Simulation summary

Q: What does r2SCAN give for LaCaH5 [R3m, rhombohedral]?
A: The formation energy from the elements is -0.66 eV atom⁻¹.

Q: What does HSE06 give for MgSrAsF [P4/nmm, tetragonal]?
A: The calculated energy band gap is 2.16 eV.

Q: What does r2SCAN give for TlP [P3121, trigonal]?
A: The net spin moment is 0.00 Bohr magnetons per atom.

Q: What does HSE06 give for PbSb2S4 [R-3m, rhombohedral]?
A: The volume is 26.7 A^3/atom.

Q: What does PBEsol with the coupling to phonons give for HfAs [Fm-3m, cubic]?
A: The Sommerfeld coefficient is 4.08 mJ/(mol K²).

Task: estimate the r2SCAN result for Pt4RbSi3 [P4/mmm, tetragonal].
Answer: r2SCAN resistivity of a square wire of width 8 nm at 300 K 30.0 micro-ohm cm

Q: What does r2SCAN+rVV10 give for NaBF4 [I41/a, tetragonal]?
A: The formation energy from the elements is -3.19 eV atom⁻¹.
When NaBF4 (Cmcm) is measured, the formation enthalpy is -1844 kJ/mol.

Q: What does r2SCAN give for NbBO4 [I41/amd] (temperature: 300)?
A: The highest principal lattice thermal conductivity (LTC) at 300 K from an r2SCAN phonon BTE calculation is 45.87 W m⁻¹ K⁻¹, the lattice thermal conductivity along the least conductive direction at 300 K (BTE, r2SCAN) is 34.49 W m⁻¹ K⁻¹, the κ_L anisotropy (max/min) at 300 K from the r²SCAN phonon BTE is 1.33, the mean κ_lat at 300 K with no phonon–isotope scattering (r2SCAN phonon BTE) is 38.46 W m⁻¹ K⁻¹, the mean ratio of phonon line width to phonon frequency at 300 K (DFT-BTE, r2SCAN) is 0.7 % and the off-diagonal share of the lattice thermal conductivity at 300 K from r2SCAN Boltzmann transport is 1 %.

Task: estimate the HSE06 result for ZnBa2N2 [I4/mmm, tetragonal].
Answer: calculated minimum vertical gap between the valence and conduction bands 1.28 eV

Task: estimate the HSE06 result for TlScS2O8 [P-3m1, trigonal].
Answer: calculated energy band gap 6.05 eV

Q: What does r2SCAN's bands with HSE06's correction to the gap (with spin-orbit coupling) give for ThH2I2 [P-3m1, trigonal] (temperature: 300, carriers: holes, doping: 19)?
A: The calculated fundamental gap including spin–orbit effects is 2.62 eV.

Q: What does r2SCAN give for Ir5Lu6Li16Na9 [P4/mmm, tetragonal]?
A: The net spin moment is 0.00 Bohr magnetons per atom.

Q: What does r2SCAN give for W2BaP2 [I4/mmm, tetragonal]?
A: The volume is 20.9 A^3/atom.

Task: estimate the r2SCAN+rVV10 result for Rb3AuPb4H2 [P-4m2].
Answer: calculated density 6.47 g/cm^3, energy relative to competing phases 23 meV/atom and cohesive energy per atom 2.56 eV atom⁻¹

Task: estimate the r2SCAN+rVV10 result for Cu2BaSb2 [I4/mmm, tetragonal].
Answer: calculated density 7.09 g/cm^3, energy relative to competing phases 37 meV/atom, cohesive energy per atom 3.74 eV atom⁻¹ and N(E_F) 0.36 per eV per atom

Q: What does PBEsol give for NbGa2Al [I-4m2]?
A: The electrical resistivity at 300 K is 20.8 micro-ohm cm.

Q: What does PBEsol give for InSc2C MAX phase?
A: The resistivity of a square wire of width 8 nm at 300 K is 33.1 micro-ohm cm.

Task: estimate the r2SCAN result for MoNbBa2O6 [Fm-3m, cubic].
Answer: volume 13.7 A^3/atom

Q: What does r2SCAN, for the best-conducting or the mean polarisation give for Al3Ga2Sc [P4/mmm, tetragonal]?
A: The first plasmon energy E_p (best-conducting or mean polarisation) is 15.20 eV.

Task: estimate the r2SCAN+rVV10 result for glaserite-type K3NaSe2O8 (remark: without LO-TO splitting).
Answer: ω_max(Γ) 931 cm^-1

Task: estimate the HSE06+D3 result for Ba11Sb3Te5F21 [P3m1, trigonal].
Answer: net spin moment 0.00 Bohr magnetons per atom

Task: estimate the r2SCAN result for AlGa3O6 [R3, rhombohedral].
Answer: volume 9.3 A^3/atom

Task: estimate the r2SCAN result for HfGeTe [P4/nmm, tetragonal].
Answer: formation energy from the elements -0.73 eV atom⁻¹

Q: What does r2SCAN give for ZnSrO2 [Pnma, orthorhombic]?
A: The formation energy from the elements is -2.32 eV atom⁻¹.

Task: estimate the r2SCAN result for SnCuPd2 [I4/mmm, tetragonal].
Answer: net spin moment 0.00 Bohr magnetons per atom

Q: What does r2SCAN+rVV10 give for PdLaKO3 [C2/m, monoclinic]?
A: The volume is 15.7 A^3/atom.
In experiments on it, the volume is 15.97 Å³/atom (294 K, diffraction).

Q: What does r2SCAN give for kuramite SnCu3S4?
A: The smallest principal value of ħω_p is 2.90 eV, the solar absorptivity of a planar surface is 69 % and the visible light transmittance of a film 200 nm thick is 2 %.

Task: estimate the time-dependent LDA result for AlLiS4 [P21/c, monoclinic].
Answer: main EELS peak energy (TDDFT) 20.4 eV

Q: What does r2SCAN give for RbCsSeO4 [P-3m1, trigonal]?
A: The calculated density is 4.13 g/cm^3, the energy relative to competing phases is 20 meV/atom and the cohesive energy per atom is 3.72 eV atom⁻¹.

Task: estimate the r2SCAN result for Na3BaSrN [P3m1].
Answer: calculated density 2.39 g/cm^3, energy relative to competing phases 7 meV/atom, cohesive energy per atom 2.29 eV atom⁻¹ and N(E_F) 0.43 per eV per atom

Q: What does r2SCAN give for PtSn4-type Sn4Ir?
A: The solar absorptivity of a planar surface is 40 %, the LSPR quality factor −ε′/ε″ (λ = 633 nm) is 0.00, the reflectivity R(λ = 633 nm) is 56 %, the visible light transmittance of a film 10 nm thick is 15 %, the 633 nm reflectivity contrast between light polarizations is 3 points and the redness minus yellowness (a* − b*) is 0.00.

Task: estimate the r2SCAN result for Au2SrSi2 [P4/nmm, tetragonal].
Answer: volume 19.9 A^3/atom
As measured, Au2SrSi2 (I4/mmm) has a volume of 19.36 Å³/atom (diffraction).